Simulation summary

coesite (silica) (space group C2/c), under biaxial strain of -1.6% in the (010) plane / PBEsol / volume 11 Å³/atom [experiment: unstrained SiO2 (C2/c): volume = 11.45 Å³/atom (diffraction)]
Ni2La3N6 (space group I4/mmm), pressurized to 1.5 GPa / SevenNet-l3i5 (machine-learned potential) / volume 13 Å³/atom
ordered In0.6Al0.4As (space group R3m) / PBEsol / volume 26 Å³/atom
orthorhombic antimony trisulfide, under biaxial strain of +1.5% in the (100) plane / MACE-MPA-0+D3(BJ) (machine-learned potential) / volume 24 Å³/atom [experiment: unstrained Sb2S3 (Pnma): volume = 24.25 Å³/atom (173 K, diffraction)]
NaKPH (space group P3m1) / AM05 / volume 23 Å³/atom
Hg3CdBe3S7 (space group R3m), -1% uniaxial deformation along [0001] / PBEsol / volume 20 Å³/atom
CsErCdTe3 (space group Cmcm), +1.5% uniaxial strain along [001] / SevenNet-l3i5 (machine-learned potential) / volume 39 Å³/atom [experiment: unstrained CsErCdTe3 (Cmcm): volume = 36.59 Å³/atom (293 K, diffraction)]
In4SnC2Se (space group P-6m2) / TM / volume 19 Å³/atom
Bi3PtNi (space group P2_1/m), pressurized to 2 GPa / PET-OMAD-S (machine-learned potential) / volume 22 Å³/atom
Cu5Ru (space group Cmmm), pressurized to 5 GPa / AM05 / volume 11 Å³/atom
C2Cl4N3P (space group Cmcm), +1.5% biaxial strain in the (010) plane / HSE06+D3 / volume 21 Å³/atom
Ir2NpSi2 (space group P4/nmm), +2.25% uniaxial deformation along [001] / PET-OMat-S (machine-learned potential) (remark: not the ground state) / volume 17 Å³/atom
PbCdAg2O4 (space group P2/m) / r2SCAN / volume 14 Å³/atom
TaHfSe4 (space group C2/m) / rev-vdW-DF2 / volume 23 Å³/atom
Cr3V2 (space group I4/mmm), under biaxial strain of -3% in the (001) plane / PBEsol / volume 11 Å³/atom
CdPbSe2 (space group P4/mmm) / PBEsol / volume 25 Å³/atom
AlIr7 (space group Fm-3m) / PBEsol / volume 14 Å³/atom
calcium hydride fluoride (space group P4/nmm) / HSE06 / volume 14 Å³/atom
NiRu5Ir4 (space group P4/mmm) / r2SCAN / volume 14 Å³/atom
NbW5Mo2 (space group P42/mmc) / r2SCAN / volume 16 Å³/atom
Cd3HgSTe3 (space group R3m) / MACE-MPA-0 (machine-learned potential) / volume 27 Å³/atom
Ni3AuIn2 (space group P6/mmm) / PBEsol / volume 16 Å³/atom
ZrY2O3 (space group P-3m1) / r2SCAN / volume 13 Å³/atom
PtHf3 (space group Pm-3n) / HISS / volume 20 Å³/atom
BaLaAgS3 (space group Cmcm) / PBEsol / volume 25 Å³/atom
minrecordite (ZnCaC2O6) / PBEsol / volume 11 Å³/atom
PdNiPtSi2 (space group Pmc21) / PBEsol / volume 13 Å³/atom
Na2Cs4SbP (space group P-6m2) / PET-MAD-S 1.6 (machine-learned potential) / volume 42 Å³/atom
PtTaGe (space group Pnma) / PET-OMat-S (machine-learned potential) / volume 16 Å³/atom
silicon disulfide (space group Pa-3) / r²SCAN+D4 / volume 15 Å³/atom [experiment: SiS2 (I-42d): volume = 21.34 Å³/atom (diffraction)]
TaTi2C (space group P6_3/mmc), pressurized to 10 GPa / HSE06 / volume 13 Å³/atom
tantalum disilicide (space group C2/m), -3% uniaxial deformation along [001] / r2SCAN / volume 16 Å³/atom [experiment: unstrained TaSi2 (P6422): volume = 14.47 Å³/atom (diffraction)]